DFT results

Within CHGNet 0.3.0 (machine-learned potential), MnCoS2 (R-3m, no. 166) is found to have a volume of 14.1 Å³/atom.
A sheet of ZrPtSe2Te2 (+1.5% biaxial strain in its plane) was studied in revTPSS (remark: doubtful), where its electron affinity equals 4.54 eV.
Within SCAN, SrPb3 (Pm-3m, no. 221) is found to have a density of states within about 0.2 eV of the Fermi level of 0.331 states/eV per atom.
Within PBE, tetragonal hafnium(IV) oxide (-1% biaxial strain in the (001) plane) (remark: without LO-TO splitting) is found to have a highest zone-center phonon frequency of 680 cm-1. As measured, unstrained HfO2 (P21/c) has a highest zone-centre phonon of 773 cm⁻¹ (Raman scattering).
Within PBEsol, FeGeSi (Cmmm, no. 65) (-3% biaxial strain in the (001) plane) is found to have a lattice constant a of 4.652 Å, a lattice constant b of 7.800 Å, a lattice constant c of 8.221 Å, a density of 6.973 g/cm³, a mean distance to the nearest neighbour of 2.391 Å and a shortest distance from Fe to its first shell of neighbours of 2.326 Å.
Within mBJ, Zn2SnSiO6 (R3, no. 146) (+1.2% biaxial strain in the (0001) plane) (remark: doubtful) is found to have a hole mass (harmonic mean over directions) of 3.008 m_e.
MnP-type PdSi (Pnma) was studied in LDA, where its density of states within about 0.2 eV of the Fermi level equals 0.271 states/eV per atom.
Within PBEsol, SnSiO4 (P-421m, no. 113) (on the lattice of SnGeO4) is found to have a hole mass (harmonic mean over directions) of 1.614 m_e, a shear modulus (Hill average) of 101.8 GPa, a Young's modulus (Hill average) of 245.2 GPa, an elastic constant C11 of 196.2 GPa and an elastic constant C12 of 59.07 GPa.
Cd4SeTe3 (Cm, no. 8) (+2.4% biaxial strain in the (100) plane, other dimensions held) was studied in PBE, where its hole mass (harmonic mean over directions) equals 0.121 m_e, its energy relative to the unstrained cell equals 9.532 meV/atom and its mean in-plane stress, positive in tension equals 1.870 GPa.
Within r²SCAN, InAlSb2 (P-4m2, no. 115) (at 8 GPa) (remark: without LO-TO splitting) is found to have a highest zone-center phonon frequency of 353 cm-1.
Within PBE, PbGe (F-43m, no. 216) is found to have a volume of 33.5 Å³/atom.
Within SevenNet-l3i5 (machine-learned potential), Sr2MgReO6 (Fm-3m, no. 225) is found to have a volume of 12.7 Å³/atom. When Sr2MgReO6 (I4/mmm) is measured, the volume is 12.30 Å³/atom (diffraction).
InGa3Sb4 (P3m1, no. 156) was studied in PBEsol, where its volume equals 30.0 Å³/atom.
In3GaO6 (R3, no. 146) (-2.4% uniaxial strain along [0001]) was studied in PBE, where its energy relative to the unstrained cell equals 4.132 meV/atom and its uniaxial stress, positive in tension equals -4.067 GPa.
Ta4ZrCN4 (R3m, no. 160) (at 7.5 GPa) was studied in SevenNet-l3i5 (machine-learned potential), where its volume equals 10.9 Å³/atom.
Zr3Se4Te2 (P3m1, no. 156) was studied in rVV10, where its density of states within about 0.2 eV of the Fermi level equals 0.187 states/eV per atom.
Cu2NiSn (F-43m, no. 216) was studied in PBE, where its density of states within about 0.2 eV of the Fermi level equals 0.387 states/eV per atom, its mean Fermi velocity equals 8.467 10⁵ m/s, its shear modulus (Hill average) equals 25.63 GPa, its Young's modulus (Hill average) equals 72.29 GPa, its elastic constant C11 equals 138.1 GPa and its elastic constant C12 equals 132.8 GPa.
CuIrAl (Pmmm, no. 47) was studied in PBEsol, where its transverse speed of sound in a polycrystal equals 2.516 km/s and its elastic Debye temperature equals 332.9 K.
Within GFN1-xTB (tight binding), InGa2N3 (Cmc21, no. 36) (-1% uniaxial strain along [100]) is found to have an energy relative to the unstrained cell of 0.546 meV/atom and a uniaxial stress, positive in tension of -1.240 GPa.
WC-type tantalum(III) nitride (+2.4% uniaxial strain along [0001]) was studied in r²SCAN, where its lowest optical phonon at the zone centre (negative if imaginary) equals 506.1 cm⁻¹.
CsAgMoS4 (F-43m, no. 216) was studied in SCAN (remark: doubtful: it includes the strain energy of another functional's geometry), where its formation energy equals -0.59 eV/atom.
Within PBEsol, Ge3Si3N8 (C2, no. 5) is found to have a formation energy of -0.66 eV/atom.
InAlN2 (Cm, no. 8) was studied in AM05 (remark: doubtful: it includes the strain energy of another functional's geometry), where its formation energy equals -0.58 eV/atom.
LiLu2Pt (Fm-3m, no. 225) (-0.8% uniaxial strain along [001]) was studied in SevenNet-l3i5 (machine-learned potential), where its energy relative to the unstrained cell equals 0.207 meV/atom and its uniaxial stress, positive in tension equals -0.406 GPa.